{"formula": "KFeO2", "sg": "Pbca", "xc": "r2SCAN+U", "calculated band gap [eV]": 3.64}
{"formula": "Pb₃O₄", "sg": "P4₂/mbc", "xc": "SCAN", "calculated band gap [eV]": 1.39, "experimental value": "band gap = 2.1 eV (powder, optical)"}
{"formula": "cubic perovskite CsCaCl₃", "sg": "Pm-3m", "case": "based on the r²SCAN-rVV10 crystal structure", "xc": "an optimally tuned hybrid with spin-orbit coupling", "calculated band gap [eV]": 9.03}
{"formula": "tetragonal PbTiO3", "sg": "P4mm", "case": "on the r2SCAN structure", "xc": "hybrid DFT (HSE06)", "calculated band gap [eV]": 3.06}
{"formula": "KY(TeO₃)₂", "sg": "Pnma", "xc": "hybrid DFT (HSE06)", "calculated band gap [eV]": 4.42}
{"formula": "ZrSiO4", "sg": "I41/amd", "xc": "vdW-DF-cx", "calculated band gap [eV]": 4.72, "experimental value": "band gap = 6.5 eV (body-centred tetragonal, approximate)"}
{"formula": "rock-salt BaTe", "sg": "Fm-3m", "xc": "hybrid DFT (HSE06)", "calculated band gap [eV]": 2.33}
{"formula": "chalcopyrite LiGaTe₂", "case": "based on the r²SCAN-rVV10 crystal structure", "xc": "an optimally tuned hybrid with spin-orbit coupling", "calculated band gap [eV]": 2.71, "experimental value": "band gap = 2.31 eV (chalcopyrite)"}
{"formula": "AuI", "sg": "P4₂/ncm", "xc": "DFT (r2SCAN)", "calculated band gap [eV]": 1.94}
{"formula": "MnSO₄", "sg": "Cmcm", "xc": "B3LYP", "calculated band gap [eV]": 5.82}
{"formula": "Nowotny chimney-ladder Mn₁₅Si₂₆", "case": "using the r²SCAN-relaxed structure", "xc": "HISS", "calculated band gap [eV]": 0.00, "experimental value": "band gap = 0.7 eV (single crystal, thermal gap, extrapolated to 0 K, corrected for MnSi precipitates, resistivity vs temperature)"}
{"formula": "Ba₂V₂Te₂O₁₁", "sg": "P2₁/m", "xc": "rev-vdW-DF2", "calculated band gap [eV]": 3.19}
{"formula": "zinc-blende GaN", "sg": "F-43m", "xc": "PBE0", "calculated band gap [eV]": 3.69, "experimental value": "band gap = 3.28 eV"}
{"formula": "cubic BAs", "sg": "F-43m", "xc": "hybrid DFT (HSE06)", "calculated band gap [eV]": 1.82, "experimental value": "band gap = 1.82 eV (cubic (zinc blende), single crystal, 300 K, UV-visible absorption)"}
{"formula": "9R-BaRuO3", "sg": "R-3m", "xc": "hybrid DFT (HSE06)", "calculated band gap [eV]": 0.37}
{"formula": "chalcopyrite ZnGeP₂", "sg": "I-42d", "case": "using the r²SCAN-relaxed structure", "xc": "r2SCANh", "calculated band gap [eV]": 1.91, "experimental value": "band gap = 2.2 eV (chalcopyrite, 298 K)"}
{"formula": "pyrite-type CoSe₂", "xc": "HSEsol", "calculated band gap [eV]": 0.00, "experimental value": "band gap = 0 eV (pyrite, a metal, no gap)"}
{"formula": "pyrite-type MnSe₂", "sg": "Pa-3", "case": "using the r²SCAN-relaxed structure", "xc": "PBEsol-1/2", "calculated band gap [eV]": 0.51}
{"formula": "double perovskite Ba₂YTaO₆", "sg": "Fm-3m", "xc": "HSE06+D3", "calculated band gap [eV]": 5.05, "experimental value": "band gap = 4.6 eV (powder, diffuse reflectance)"}
{"formula": "cubic perovskite TlMnCl₃", "xc": "vdW-DF3-opt2", "calculated band gap [eV]": 2.29}
{"formula": "K₂Sn₂S₅", "sg": "C2/c", "case": "based on the r²SCAN-rVV10 crystal structure", "xc": "G0W0 from HSE06", "calculated band gap [eV]": 3.02, "experimental value": "band gap = 2.36 eV (monoclinic)"}
{"formula": "half-Heusler HoNiSb", "xc": "optB86b-vdW", "remark": "4f levels left out", "calculated band gap [eV]": 0.28, "experimental value": "band gap = 0.15 eV (thermal activation gap)"}
{"formula": "Rb2AgVS4", "sg": "Fddd", "xc": "B3LYP", "calculated band gap [eV]": 2.76}
{"formula": "SrMn₂As₂", "sg": "P-3m1", "xc": "DFT (PBE)", "calculated band gap [eV]": 0.00}